- o-SiP: r2SCAN0 volume 22 Å³/atom; vs expt.: volume 20.64 Å³/atom (293 K, diffraction)
- Sc5Ga3 in P63/mcm: optB86b-vdW volume 21 Å³/atom
- cubic Sc<sub>2</sub>O<sub>3</sub> in Ia-3: rev-vdW-DF2 volume 12 Å³/atom; vs expt.: volume 11.89 Å³/atom (296 K, diffraction)
- Cu2O(SO4) in C2/m: vdW-DF3-opt2 volume 12 Å³/atom; vs expt.: volume 11.94 Å³/atom (diffraction)
- Ba<sub>3</sub>Cr<sub>2</sub>O<sub>8</sub> in R-3m: GGA-PBE volume 16 Å³/atom; vs expt.: volume 15.68 Å³/atom (296 K, diffraction)
- YB<sub>4</sub> in P4/mbm: MS2 volume 10 Å³/atom; vs expt.: volume 10.16 Å³/atom (diffraction)
- ZnIn<sub>2</sub>Te<sub>4</sub> in I-4: RPBE volume 37 Å³/atom
- DyCuGe in P6<sub>3</sub>mc: AM05 volume 18 Å³/atom
- tetragonal U<sub>3</sub>Si: rev-vdW-DF2 volume 19 Å³/atom; vs expt.: volume 19.77 Å³/atom (diffraction)
- Ni2TiAl in Fm-3m: PBE+D3 volume 12 Å³/atom
- LaPdBi in F-43m: PBE+D3 volume 27 Å³/atom
- RbTiO(PO4) in Pna21: r2SCANh volume 14 Å³/atom; vs expt.: volume 14.00 Å³/atom (diffraction)
- tetragonal BaWO<sub>4</sub>: MS2 volume 17 Å³/atom
- Cs2KMnF6 in Fm-3m: PBE0 volume 19 Å³/atom
- BaAg<sub>2</sub>SnS<sub>4</sub> in I222: r²SCAN volume 26 Å³/atom; vs expt.: volume 24.78 Å³/atom (diffraction)
- Cs<sub>2</sub>ZnGe<sub>3</sub>Te<sub>8</sub> in P2<sub>1</sub>2<sub>1</sub>2<sub>1</sub>: HSE06+D3 volume 34 Å³/atom; vs expt.: volume 35.86 Å³/atom (293 K, diffraction)
- argyrodite-type Ag<sub>8</sub>SiS<sub>6</sub> in Pna2<sub>1</sub>: LDA (remark: it relaxed far from the starting structure) volume 18 Å³/atom; vs expt.: volume 19.59 Å³/atom (diffraction)
- Cu3Au-type PtCu<sub>3</sub>: r²SCAN volume 12 Å³/atom
- zinc-blende GaSb in F-43m: r2SCANh volume 29 Å³/atom
- ThSi2-type USi<sub>2</sub>: rev-vdW-DF2 volume 18 Å³/atom; vs expt.: volume 18.14 Å³/atom (diffraction)
- Zn<sub>2</sub>MoO<sub>4</sub>(TeO<sub>3</sub>) in P2<sub>1</sub>: rev-vdW-DF2 volume 14 Å³/atom; vs expt.: volume 14.14 Å³/atom (293 K, diffraction)
- C15 CaAl<sub>2</sub>: GGA-PBE volume 21 Å³/atom; vs expt.: volume 21.49 Å³/atom (diffraction)
- Zn<sub>2</sub>GeO<sub>4</sub> in R-3: optB88-vdW volume 14 Å³/atom; vs expt.: volume 13.41 Å³/atom (diffraction)
- antifluorite Li<sub>2</sub>Se in Fm-3m: BEEF-vdW volume 18 Å³/atom; vs expt.: volume 18.05 Å³/atom (diffraction)
- cubic UO<sub>2</sub>: GGA-PBE volume 13 Å³/atom; vs expt.: volume 13.63 Å³/atom (diffraction)
- cubic CsPbCl<sub>3</sub> in Pm-3m: BLYP volume 40 Å³/atom; vs expt.: volume 35.22 Å³/atom (diffraction)
- rhombohedral S: LAK volume 25 Å³/atom; vs expt.: volume 23.56 Å³/atom (183 K, diffraction)
- xenotime YbPO<sub>4</sub>: PBE+D3 volume 12 Å³/atom; vs expt.: volume 11.52 Å³/atom (diffraction)
- InAs: vdW-DF3-opt2 volume 29 Å³/atom; vs expt.: volume 27.79 Å³/atom (diffraction)
- YNiAl<sub>2</sub> in Cmcm: r2SCANh volume 18 Å³/atom
- beta-Ga<sub>2</sub>O<sub>3</sub>: r²SCAN volume 11 Å³/atom; vs expt.: volume 10.44 Å³/atom (273 K, diffraction)
- BaV<sub>2</sub>O<sub>6</sub>·H<sub>2</sub>O in P2<sub>1</sub>2<sub>1</sub>2<sub>1</sub>: LAK volume 14 Å³/atom